Within DFT (PBEsol), Fe2CoPtB2 in Cm is found to have a density of 11.16 g/cm³, a mean distance to the nearest neighbour of 2.115 Å, a lattice constant a of 7.232 Å, a lattice constant b of 4.390 Å, a lattice constant c of 5.105 Å and a β of the conventional cell of 134.7 °.
LaBiO3 in R3c, #161 was studied in DFT (PBEsol), where its density equals 7.902 g/cm³, its mean distance to the nearest neighbour equals 2.287 Å, its lattice constant a equals 6.235 Å, its lattice constant c equals 14.83 Å and its mean distance from the La site to its 6 nearest neighbours equals 2.427 Å.
Within DFT (PBE), FePb2TaO6 in Fm-3m is found to have a density of 9.398 g/cm³, a mean distance to the nearest neighbour of 2.176 Å, a lattice constant a of 8.083 Å and a mean distance from the Fe site to its 6 nearest neighbours of 2.041 Å.
SnSiS4 in Fmm2 was studied in DFT (PBE), where its density equals 2.550 g/cm³, its mean distance to the nearest neighbour equals 2.234 Å, its lattice constant a equals 15.25 Å, its lattice constant b equals 15.28 Å, its lattice constant c equals 6.151 Å and its mean distance from the S site to its first shell of neighbours equals 2.245 Å.
MoSSe in P-3m1, #164 was studied in PBE+D3(BJ), where its density equals 6.205 g/cm³, its mean distance to the nearest neighbour equals 2.444 Å, its lattice constant a equals 3.212 Å and its lattice constant c equals 24.81 Å.
Within DFT (PBEsol), Ti2ZrSnO8 in Pmm2, #25 is found to have a density of 5.721 g/cm³, a mean distance to the nearest neighbour of 1.971 Å, a lattice constant a of 3.452 Å, a lattice constant b of 3.489 Å, a lattice constant c of 10.45 Å and a mean distance from the Sn site to its 4 nearest neighbours of 2.010 Å.
tetragonal PbCsI3 was studied in DFT (PBEsol), where its density equals 5.076 g/cm³, its mean distance to the nearest neighbour equals 3.305 Å, its lattice constant a equals 8.602 Å, its lattice constant c equals 6.374 Å and its shortest distance from Pb to another atom equals 3.155 Å. As measured, it has a = 8.827, c = 6.299 Å (β, tetragonal perovskite, high-temperature phase).
InBr in Pm-3m, #221 was studied in DFT (PBEsol), where its density equals 5.584 g/cm³, its mean distance to the nearest neighbour equals 3.350 Å, its lattice constant a equals 3.869 Å and its mean distance from the In site to its 8 nearest neighbours equals 3.350 Å. When InBr (orthorhombic, Cmcm) is measured, the density is 4.96 g/cm³.
Within DFT (PBEsol), Nb4AsP3 in Cm is found to have a density of 7.031 g/cm³ and a mean distance to the nearest neighbour of 2.528 Å.
Within DFT (PBE), Cd2SnF6 in Cmcm, #63 is found to have a density of 5.720 g/cm³, a mean distance to the nearest neighbour of 2.411 Å, a lattice constant a of 5.638 Å, a lattice constant b of 16.81 Å and a lattice constant c of 5.605 Å.
PbBi in R-3m, #166 was studied in DFT (PBEsol), where its density equals 10.56 g/cm³, its mean distance to the nearest neighbour equals 3.198 Å, its lattice constant a equals 4.513 Å, its lattice constant c equals 11.13 Å and its mean distance from the Pb site to its 6 nearest neighbours equals 3.198 Å.
MoTi in Pm-3m, #221 was studied in DFT (PBE), where its density equals 7.536 g/cm³, its mean distance to the nearest neighbour equals 2.741 Å, its lattice constant a equals 3.165 Å and its mean distance from the Ti site to its 8 nearest neighbours equals 2.741 Å.
ZrTiO4 in I-4m2 was studied in DFT (PBEsol), where its density equals 4.400 g/cm³, its mean distance to the nearest neighbour equals 1.980 Å, its lattice constant a equals 3.887 Å, its lattice constant c equals 10.15 Å and its mean distance from the Ti site to its 6 nearest neighbours equals 1.974 Å. Experimentally, ZrTiO4 (orthorhombic, Pbcn) has a density of 5.15 g/cm³ (theoretical density from unit cell).
HfSi3C4 in P3m1, #156 was studied in DFT (PBEsol), where its density equals 5.546 g/cm³, its mean distance to the nearest neighbour equals 1.919 Å, its lattice constant a equals 3.188 Å, its lattice constant c equals 10.57 Å and its mean distance from the Hf site to its 4 nearest neighbours equals 2.097 Å.
Within DFT (PBEsol), ZrSi2O in Cmmm, #65 is found to have a density of 4.657 g/cm³, a mean distance to the nearest neighbour of 2.240 Å, a lattice constant a of 5.180 Å, a lattice constant b of 6.657 Å, a lattice constant c of 6.758 Å and a mean distance from the Si site to its 7 nearest neighbours of 2.588 Å.
ordered In0.25Sc0.75N in P-6m2, #187 was studied in DFT (PBEsol), where its density equals 4.681 g/cm³, its mean distance to the nearest neighbour equals 2.141 Å, its lattice constant a equals 3.708 Å, its lattice constant c equals 9.106 Å and its mean distance from the Sc site to its 4 nearest neighbours equals 2.161 Å.
AlB4N4As in Cm, #8 was studied in rev-vdW-DF2, where its density equals 2.791 g/cm³, its mean distance to the nearest neighbour equals 1.519 Å, its lattice constant a equals 16.66 Å, its lattice constant b equals 2.670 Å, its lattice constant c equals 5.478 Å and its β of the conventional cell equals 100.8 °.
Within DFT (PBEsol), Ni3Co4NbSi4 in Pm, #6 is found to have a density of 7.608 g/cm³, a mean distance to the nearest neighbour of 2.316 Å, a lattice constant a of 5.027 Å, a lattice constant b of 3.653 Å, a lattice constant c of 7.352 Å and a β of the conventional cell of 94.19 °.
AgTa3O8 in Pmmn was studied in DFT (PBEsol), where its density equals 7.737 g/cm³, its mean distance to the nearest neighbour equals 1.913 Å, its lattice constant a equals 3.797 Å, its lattice constant b equals 8.717 Å, its lattice constant c equals 10.10 Å and its mean distance from the Ag site to its 5 nearest neighbours equals 2.410 Å.
CdCTe2 in R3m was studied in rev-vdW-DF2, where its density equals 6.543 g/cm³, its mean distance to the nearest neighbour equals 2.409 Å, its lattice constant a equals 3.677 Å, its lattice constant c equals 24.69 Å and its mean distance from the Cd site to its first shell of neighbours equals 2.218 Å.
B1 MgS (-1.5% biaxial strain in the (001) plane) was studied in DFT (PBE), where its density equals 2.683 g/cm³, its mean distance to the nearest neighbour equals 2.573 Å, its shortest distance from S to its first shell of neighbours equals 2.573 Å, its longest distance from S to its first shell of neighbours equals 2.636 Å and its strain normal to the (001) plane equals 0.923 %. In experiments on unstrained MgS (cubic, Fm-3m), the density is 2.68 g/cm³ (298 K).
MoReSSe3 in P3m1, #156 was studied in PBE+D3(BJ), where its density equals 8.092 g/cm³, its mean distance to the nearest neighbour equals 2.477 Å, its lattice constant a equals 3.239 Å, its lattice constant c equals 12.45 Å and its mean distance from the Re site to its 6 nearest neighbours equals 2.465 Å.
Within DFT (PBEsol), Cu7NaO4 in C2/m, #12 is found to have a density of 5.521 g/cm³, a mean distance to the nearest neighbour of 1.850 Å, a lattice constant a of 6.183 Å, a lattice constant b of 5.952 Å, a lattice constant c of 8.726 Å and a β of the conventional cell of 94.97 °.
half-Heusler TiPtGe in F-43m was studied in DFT (PBEsol), where its density equals 10.11 g/cm³, its mean distance to the nearest neighbour equals 2.563 Å, its lattice constant a equals 5.918 Å and its mean distance from the Ti site to its 4 nearest neighbours equals 2.563 Å. When it is measured, a = 5.935 Å (powder, diffraction).